First-principles data

tetragonal Ga2ScYN4 (#82) by DFT (r2SCAN) → volumetric mass density 4.994 g/cm^3, nearest-neighbor distance averaged over all atoms 2.027 Å, lattice parameter a 4.873 Å, unit cell dimension c 9.224 Å, mean bond length between the Sc site and its 4 nearest neighbours 2.111 Å
monoclinic Co3RuSi8 (#12), at 5 GPa by DFT (PBE) → density of states N(E) averaged over approximately EF ± 0.4 eV 0.410 states/eV per atom
Zn3HgS4 (P3m1) by DFT (r2SCAN) → volumetric mass density 5.178 g/cm^3, nearest-neighbor distance averaged over all atoms 2.355 Å, lattice parameter a 3.879 Å, unit cell dimension c 12.92 Å, mean bond length between the Zn site and its 4 nearest neighbours 2.354 Å
HfTa3Si2Ge2 (Pm) by DFT (PBE) → density of states N(E) averaged over approximately EF ± 0.2 eV 0.568 states/eV per atom
HfZrO4 (Pc) by DFT (PBEsol) (remark: doubtful) → harmonic mean of the directional hole effective masses 2.574 mₑ
Hg5S4Se (Immm) by PET-MAD-S 1.6 (machine-learned potential) → volume per atom 21.8 Å³ per atom
CdZn3S4 (P-43m) by DFT (PBEsol) → volumetric mass density 4.425 g/cm^3, nearest-neighbor distance averaged over all atoms 2.353 Å, lattice parameter a 5.473 Å, mean bond length between the S site and its 4 nearest neighbours 2.372 Å
hexagonal CSiO4 (#187) by DFT (r2SCAN) (remark: doubtful: it includes the strain energy of another functional's geometry) → formation enthalpy -1.77 eV atom⁻¹
orthorhombic VTiW2Se8 (#35) by DFT (r2SCAN) → density of states N(E) averaged over approximately EF ± 0.4 eV 0.585 states/eV per atom
trigonal ordered CdSe0.25Te0.75 (#156) by PBE0@PBE → calculated lowest direct bandgap 1.675 eV
hexagonal CuO (#194), at 2.5 GPa by AM05 → volume per atom 11.4 Å³ per atom; vs lab value: CuO (C2/c) at ambient pressure: volume 10.13 Å³/atom (diffraction)
tetragonal HfAl2SrO6 (#123) by MS2 → calculated lowest direct bandgap 2.977 eV
orthorhombic CoFeB2 (#26) by DFT (PBEsol) → formation enthalpy -0.43 eV atom⁻¹
Ge3N4 (I-43d) by DFT (r2SCAN) → mean electronic dielectric constant ε∞ 5.347, zero-frequency electronic refractive index (directional average) 2.312, linear birefringence (e-ray index minus o-ray index) 0.000; vs lab value: Ge3N4 (Fd-3m): refractive index 2.4 (Brillouin scattering combined with laser ultrasonics)
hexagonal GaInTe3 (#194) by PET-MAD-S 1.6+D3(BJ) (machine-learned potential) → volume per atom 31.8 Å³ per atom
Ba2LaIrO6 (R-3), -1.2% biaxial strain in the (0001) plane by PET-OMat-S (machine-learned potential) → volume per atom 16.0 Å³ per atom
orthorhombic W2NbTaO8 (#35), ε_biax = -2% in the (010) plane by DFT (r2SCAN) → lattice parameter a 6.831 Å, lattice parameter b 7.039 Å, unit cell dimension c 5.576 Å, volumetric mass density 9.533 g/cm^3, nearest-neighbor distance averaged over all atoms 1.973 Å, distance from oxygen to the closest atom in its first coordination shell 1.890 Å
orthorhombic Ti2CaSrO6 (#65), ε_biax = -2% in the (001) plane by SevenNet-l3i5 (machine-learned potential) → volume per atom 11.6 Å³ per atom
tetragonal Cu2PbS2 (#139) by DFT (r2SCAN) (remark: doubtful) → Debye temperature (elastic) 230.2 K
CuAl2B6 (C2/m) by PW91 → density of states N(E) averaged over approximately EF ± 0.2 eV 0.179 states/eV per atom
trigonal HfZr5CN5 (#156) by DFT (PBE) (remark: doubtful: it includes the strain energy of another functional's geometry) → formation enthalpy -1.69 eV atom⁻¹
orthorhombic Sn2IrIn2Eu (#63) by PBE+U → volume per atom 24.7 Å³ per atom
tetragonal SnNiCu2S4 (#82), ε_biax = -1.5% in the (001) plane by DFT (PBEsol) → net magnetization 0.03 μB per atom
orthorhombic RuNi2Co (#65) by DFT (LDA) → density of states N(E) averaged over approximately EF ± 0.2 eV 1.544 states/eV per atom, mean Fermi speed 2.523 10⁵ m/s, spin polarisation near the Fermi level -33.95 %, largest local magnetic moment (spin contribution) 1.654 μ_B